Task: estimate the PBE result for Cr3GeZr10 (Ama2).
Answer: formation energy -0.01 eV per atom

Q: What does PBE+D4 give for Cu7LiO4 (C2/m) (remark: doubtful: it includes the strain energy of another functional's geometry)?
A: The formation energy is -0.54 eV per atom.

Q: What does LDA give for NiRu2Si6 (Immm)?
A: The formation energy is -0.43 eV per atom.

Q: What does PBE give for ordered Ca0.5Sr0.5TiO3 (P4mm)?
A: The formation energy is -3.14 eV per atom.

Q: What does r²SCAN+rVV10 give for BiCr6Ga (P-6m2) (remark: doubtful: it includes the strain energy of another functional's geometry)?
A: The formation energy is 0.56 eV per atom.

Q: What does PBE give for Cd3Mg3S4Se2 (P3m1)?
A: The formation energy is -0.99 eV per atom.

Task: estimate the PBEsol result for CdGa2Sb4Sn (Cm).
Answer: formation energy -0.03 eV per atom

Task: estimate the MACE-MPA-0 (machine-learned potential) result for LaLuO6ScY (R3).
Answer: formation energy -3.63 eV per atom

Task: estimate the RPBE result for LaMnO3 (R-3c) (remark: doubtful: it includes the strain energy of another functional's geometry).
Answer: formation energy -2.60 eV per atom
In experiments on LaMnO3 (Pnma), the formation enthalpy is -1425 kJ/mol (298.15 K, experimental standard enthalpy).

Q: What does rSCAN give for BiSb (R3m) (remark: doubtful: it includes the strain energy of another functional's geometry)?
A: The formation energy is 0.00 eV per atom.

Q: What does WC give for Al2Ge2Se5 (P-3m1) (remark: doubtful: it includes the strain energy of another functional's geometry)?
A: The formation energy is -0.54 eV per atom.

Q: What does LDA give for ordered ReS0.5Se1.5 (P-3m1) (remark: doubtful: it includes the strain energy of another functional's geometry)?
A: The formation energy is -0.22 eV per atom.

Q: What does r2SCAN give for AgCuIn (Cm)?
A: The formation energy is 0.03 eV per atom.

Task: estimate the r2SCAN result for AlAs2CuPb (Pmmm).
Answer: formation energy 0.17 eV per atom

Task: estimate the PBE result for SnCdZn4O6 (Cm).
Answer: formation energy -1.23 eV per atom

Task: estimate the PBE result for CaO2Zn (P3m1) (remark: doubtful: it includes the strain energy of another functional's geometry).
Answer: formation energy -2.03 eV per atom

Task: estimate the PBE result for CCrTaW (P-6m2) (remark: doubtful: it includes the strain energy of another functional's geometry).
Answer: formation energy 0.08 eV per atom

Q: What does PBEsol give for LuNbO4 (P2_1) (remark: doubtful: it includes the strain energy of another functional's geometry)?
A: The formation energy is -3.15 eV per atom.

Task: estimate the vdW-DF-C09 result for FeMnMo2 (P4/mmm) (remark: doubtful: it includes the strain energy of another functional's geometry).
Answer: formation energy 0.16 eV per atom

Q: What does MACE-MPA-0+D3(BJ) (machine-learned potential) give for ordered Hf0.5Zr0.25Ti0.25O2 (I-42m)?
A: The formation energy is -3.58 eV per atom.

Q: What does PBEsol give for Ba2ZrTiO6 (P4/mmm)?
A: The formation energy is -3.29 eV per atom.

Q: What does PBE give for NiV2 (Fm-3m)?
A: The formation energy is 0.45 eV per atom.

Q: What does r2SCAN give for ordered Ta0.375Nb0.625C (P3m1)?
A: The formation energy is -0.27 eV per atom.

Q: What does r2SCAN give for AlIn2O6Sc (P4/mmm) (remark: doubtful: it includes the strain energy of another functional's geometry)?
A: The formation energy is -2.00 eV per atom.

Q: What does LDA give for CGe3Si4 (Amm2)?
A: The formation energy is 0.26 eV per atom.

Task: estimate the MACE-MPA-0 (machine-learned potential) result for ordered GeZr0.5Hf0.5O3 (P4/mmm).
Answer: formation energy -2.20 eV per atom

Task: estimate the PBEsol result for 6H-SiC (P63mc).
Answer: formation energy -0.27 eV per atom
In experiments on it, the formation enthalpy is -65.2 kJ/mol (6H, 298 K).

Q: What does PBEsol give for ordered Rb0.5K0.5ZnF3 (P4/mmm)?
A: The formation energy is -2.54 eV per atom.

Q: What does revPBE give for CoMnS (P-43m) (remark: doubtful: it includes the strain energy of another functional's geometry)?
A: The formation energy is 0.18 eV per atom.

Q: What does LDA give for ordered Mg0.75Cd0.25O (P2/m) (remark: doubtful: it includes the strain energy of another functional's geometry)?
A: The formation energy is -2.36 eV per atom.

Task: estimate the SevenNet-0+D3(BJ) (machine-learned potential) result for Hf2O6Zr (P-3m1).
Answer: formation energy -3.53 eV per atom

Task: estimate the PBE result for AsCu2PPb (P4mm).
Answer: formation energy 0.07 eV per atom